DFT results

## MgScS₂I (I-4m2, No. 119)
DFT (LDA) results
remark: without LO-TO splitting
highest zone-center phonon: 398 cm⁻¹

## Mg₂ZrTiS₆ (R3, No. 146), -3% uniaxial strain along [11-20], other dimensions held
PET-OMAD-S (machine-learned potential) results
energy relative to the unstrained cell: 6.818 meV/atom
uniaxial stress, positive in tension: -3.779 GPa

## CsCl-type iron monosilicide
DFT-PBE results
remark: doubtful: it includes the strain energy of another functional's geometry
energy relative to the P213 structure: 25.34 meV/atom

## ReMoS2Se2 (R3m)
PBE+D3(BJ) results
volume: 18.3 Å³ per atom

## CePt₂Si₂ (P4/nmm, No. 129)
DFT-PBE results
remark: doubtful: it includes the strain energy of another functional's geometry
formation energy: -1.05 eV per atom

## Ni₂VSb (Fm-3m, No. 225), on the lattice of Ni2MnSb
DFT-PBE results
mean distance to the nearest neighbour: 2.626 Å
mean distance from the V site to its 8 nearest neighbours: 2.626 Å

## alpha-magnesium antimonide
DFT-PBEsol results
volume: 25.8 Å³ per atom
experiment: volume = 26.18 Å³/atom (diffraction)

## Al₂GeSiO₇ (Cm, No. 8), -2.25% biaxial strain in the (001) plane
rigid-ion Morse (force field) results
energy relative to the unstrained cell: 12.29 meV/atom
mean in-plane stress, positive in tension: -8.807 GPa

## LiCa₂In (Fm-3m, No. 225)
DFT (r2SCAN) results
elastic constant C44: 32.02 GPa
Poisson's ratio (Hill average): 0.202
longitudinal speed of sound in a polycrystal: 4.495 km/s
transverse speed of sound in a polycrystal: 2.747 km/s
elastic Debye temperature: 294.9 K

## CoPd (P3m1, No. 156), -0.75% uniaxial strain along [1-100]
DFT-PBEsol results
mean transverse strain: 0.227 %

## GaAl₂P₃ (P3m1, No. 156)
WC results
hole mass (harmonic mean over directions): 0.276 m_e

## D022 vanadium trialuminide
DFT-PBEsol results
formation energy: -0.29 eV per atom
experiment: formation enthalpy = -111 kJ/mol (at 298 K, by calorimetry)

## Fe3CoB4 (Pc)
PET-OMat-S (machine-learned potential) results
formation energy: -0.36 eV per atom

## LuBiAl₂O₆ (P4/mmm, No. 123)
MACE-MPA-0 (machine-learned potential) results
formation energy: -2.72 eV per atom

## In₂Ga₃AlP₆ (Cm, No. 8)
DFT-PBEsol results
volume: 21.8 Å³ per atom

## ZrTi₃O₈ (P2, No. 3), at 15 GPa
DFT (r2SCAN) results
remark: without LO-TO splitting
highest zone-center phonon: 826 cm⁻¹

## YScMn₂O₆ (P-3m1, No. 164)
DFT (LDA) results
computed band gap: 0.00 eV

## gallium (Cmce, No. 64)
PET-OMat-S (machine-learned potential) results
volume: 20.3 Å³ per atom
experiment: volume = 19.59 Å³/atom (diffraction)

## In₃AlP₄ (R3m, No. 160)
DFT-PBE results
density: 4.127 g/cm³
mean distance to the nearest neighbour: 2.497 Å
lattice constant a: 4.128 Å
lattice constant c: 40.51 Å
mean distance from the P site to its first shell of neighbours: 2.526 Å

## greenockite (cadmium sulfide), -2.4% uniaxial strain along [11-20]
DFT (LDA) results
volume: 23.8 Å³ per atom
experiment: unstrained CdS (P63mc): volume = 25.12 Å³/atom (diffraction)

## Ba₂SI₂ (Ibam, No. 72), -3% uniaxial strain along [010]
DFT-PBE results
lattice constant a: 8.853 Å
lattice constant b: 13.09 Å
lattice constant c: 7.939 Å
density: 4.048 g/cm³
mean distance to the nearest neighbour: 3.188 Å
shortest distance from Ba to its first shell of neighbours: 2.996 Å

## Ca2MnFeSi2 (P-4m2), +4.5% shear strain between [001] and [100]
DFT-PBEsol results
magnetic moment: 0.51 μB per atom

## hcp Ta (P63/mmc)
DFT-PBEsol results
remark: without LO-TO splitting
highest zone-center phonon: 191 cm⁻¹

## MoSeTe (P-6m2, No. 187), +1% biaxial strain in the (0001) plane
rev-vdW-DF2 results
volume: 23.2 Å³ per atom

## Mg₅ZnO₆ (P31m, No. 157), at 10 GPa
DFT-PBEsol results
lattice constant a: 5.910 Å
lattice constant c: 4.132 Å
density: 3.759 g/cm³
mean distance to the nearest neighbour: 1.966 Å
shortest distance from Zn to its first shell of neighbours: 1.989 Å
longest distance from Zn to its first shell of neighbours: 2.066 Å

## HCrO2 (Pmn21)
DFT (LDA) results
remark: not the ground state
largest spin moment on one atom: 2.816 μB
energy relative to the Cmcm structure: -33.23 meV/atom

## InAlO₃ (R32, No. 155)
MACE-MPA-0 (machine-learned potential) results
elastic constant C44: 79.93 GPa
Poisson's ratio (Hill average): 0.299
longitudinal speed of sound in a polycrystal: 7.198 km/s
transverse speed of sound in a polycrystal: 3.855 km/s
elastic Debye temperature: 579.0 K

## lanthanum lutetium oxide (P3m1, No. 156)
DFT-PBEsol results
volume: 14.3 Å³ per atom

## Sr₃FeN₃ (P6₃/m, No. 176), on the lattice of Ba3FeN3
DFT-PBEsol results
mean distance to the nearest neighbour: 2.138 Å
mean distance from the Sr site to its 6 nearest neighbours: 2.880 Å

## MgIn₃ (Pm-3m, No. 221)
DFT-PBEsol results
density of states within about 0.2 eV of the Fermi level: 0.390 states/eV per atom
mean Fermi velocity: 12.79 10⁵ m/s
shear modulus (Hill average): 9.56 GPa
Young's modulus (Hill average): 26.81 GPa
elastic constant C11: 55.70 GPa
elastic constant C12: 41.02 GPa

## CdZnV₂O₇ (C2, No. 5)
LAK results
computed band gap: 2.81 eV

## Pb2BiTaO6 (Amm2), -0.5% biaxial strain in the (001) plane
DFT-PBEsol results
volume: 16.6 Å³ per atom